At the DFT-r2SCAN level, a Lu_Sr center in tetragonal strontium tungstate (10% Lu) shows a total spin moment ms of the cell of 1 μB.

According to DFT-HSE06, a neutral Li-on-P antisite (5-fold site) in LiAuP2 (Cc) (32-atom cell, from the pure elements) (remark: doubtful: it includes the strain energy of another functional's geometry) has an E_f of 1.4 eV.

According to r²SCAN+SOC, Lu substituting for Ti in L12 TiPt3 (Pm-3m) (1 in 8) has a ΔE_sub of -1.1 eV.

According to HSEsol, Sn2V (#181) has a total magnetic moment per atom of 0.3 Bohr magnetons per atom.

At the DFT-r2SCAN level, IrLa3Pd2Sn3 (#189) shows a DOS near EF (about ±0.4 eV) of 0.427 states/eV per atom.

At the DFT-HSE06 level, Bi substituting for Te (next to 3 Hg and 1 Zn) in MgHg2ZnTe4 (R3m) (1 in 16) (remark: doubtful) shows a total spin moment ms of the cell of 0.000 μB and a maximum site-projected spin moment of 0.000 μB.

According to r²SCAN+SOC, a neutral H_i center in AlIn3Sb4 (#2) (32-atom cell, from the pure elements) (remark: doubtful: it includes the strain energy of another functional's geometry) has an E_f of 0.8 eV.

At the DFT-PBEsol level, Ca4In5Y (#123) shows a bulk modulus K of 43 GPa.

According to PBEsol+U+SOC, a Br_Cl center (6-fold site) in Cl8FeLi6 Suzuki phase (12.5% Br) has a total spin moment ms of the cell of 3.998 μB and a maximum site-projected spin moment of 3.722 μB.

At the DFT-r2SCAN level, indium tantalate (#12) shows an average volume per atom of 14 Å3/atom. Measurements on InTaO4 (P2/c) find a volume of 11.98 Å³/atom (diffraction).

According to DFT-r2SCAN, Hf3Ir4Sb4Zr (#111) has a Debye temperature from elastic constants of 283.3 K.

At the DFT-r2SCAN level, a Hf_Ti center (next to 2 C and 4 N) in CN4Nb2Ti3 (#12) (11.1% Hf) shows a DOS near EF (about ±0.4 eV) of 0.381 states/eV per atom.

At the DFT (LDA) level, a 2D form of Ga6SeTe5 (#8) (1 layer) (remark: doubtful) shows an electron affinity (EA) of 3.9 eV.

At the DFT-PBEsol level, a neutral Sc vacancy in Sc2SbBi (R-3m) (28-atom cell, from the pure elements) shows an E_f of 3.4 eV.

According to DFT-PBEsol, NaCl-type barium polonide has an average volume per atom of 44 Å3/atom.

According to BLYP, a CaRuSn(100) slab (#129) (6.8 Å film) has a DOS near EF (about ±0.2 eV) of 0.751 states/eV per atom.

According to DFT-HSE06, Ir10NbZr (#12) has a DOS near EF (about ±0.4 eV) of 0.514 states/eV per atom, a polycrystalline shear modulus in the Voigt-Reuss-Hill approximation of 206.5 GPa, a VRH-averaged elastic modulus E of 514.9 GPa, a maximum phonon frequency at Γ (simulation cell) of 243.9 cm^-1, a νH of 0.247 and a vL (polycrystal) of 5.561 km/s.

At the DFT-HSE06 level, a neutral Va_Ca center in calcium indate (#63) (28-atom cell) (remark: doubtful) shows a calculated largest gap near EF of 1.352 eV. Experimentally, undoped CaIn2O4 (orthorhombic, Pnma) has a band gap of 3.88 eV (powder, diffuse reflectance).

According to DFT-PBEsol, a MgS3Zn2(010) slab (#44) (11.6 Å film) has a specific surface energy of 0.5 J/m2.

At the DFT-r2SCAN level, P3SZr4 (#166) shows a unit cell dimension a of 3.732 Å and a cell parameter along the c axis of 36.89 Å.

At the SevenNet-l3i5 (machine-learned potential) level, a neutral Va_Ir center (8-fold site) in Ir2MgSn2 (#59) (30-atom cell, from the pure elements) shows an E_f of 0.6 eV.

At the DFT-PBEsol level, a neutral Co_Al center (next to 6 Al, 4 Cu and 1 Rh) in Al6CoCu2Rh (#156) (30-atom cell) shows a DOS near EF (about ±0.4 eV) of 0.474 states/eV per atom, a spin polarisation near the Fermi level of -12.20 %, a total spin moment ms of the cell of 1.61 μB and a maximum site-projected spin moment of 1.348 μB.

According to DFT-HSE06, an Al4LaY5(110) slab (#123) (5.0 Å film) (remark: doubtful) has a DOS near EF (about ±0.2 eV) of 0.644 states/eV per atom.

According to DFT-PBEsol, the (010) surface of ScO2 (C2/m) (10.1 Å film) has a specific surface energy of 1.5 J/m2.

According to PBEsol+DMFT, Ca3CoMnO6 (#167) has a largest paramagnetic-state d-shell local moment at long times of 2.917 μB and a largest unscreened (instantaneous) d-shell local moment of 3.106 μB.

At the DFT-PBEsol level, IRb4Sn2Te9 (#1) (far pair) (remark: doubtful) shows a pair binding energy (negative = bound) of -0.108 eV.

At the r²SCAN-L level, a Mg2ScZn(110) slab (#99) (17.8 Å film) shows a calculated bandgap energy of 0.0 eV.

At the PET-OMAD-S (machine-learned potential) level, AlCu6Mg (#38) shows an average volume per atom of 12 Å3/atom.

According to DFT-PBEsol, a zinc diarsenide(001) slab (#96) (9.7 Å film) has an electron affinity (EA) of 3.7 eV.

At the PET-OMat-S (machine-learned potential) level, a CHf2NZr2(100) slab (#65) (3.8 Å film) shows a specific surface energy of 1.9 J/m2.

According to r²SCAN+SOC, a Re_Ta center (7-fold site) in B4Ta3 (#71) (1 in 15) (remark: doubtful: it includes the strain energy of another functional's geometry) has a ΔE_sub of 1.7 eV.

At the DFT (LDA) level, CsRbNa2SeS (Imm2) (remark: doubtful: it includes the strain energy of another functional's geometry) shows a formation energy per atom of -1.2 eV/atom.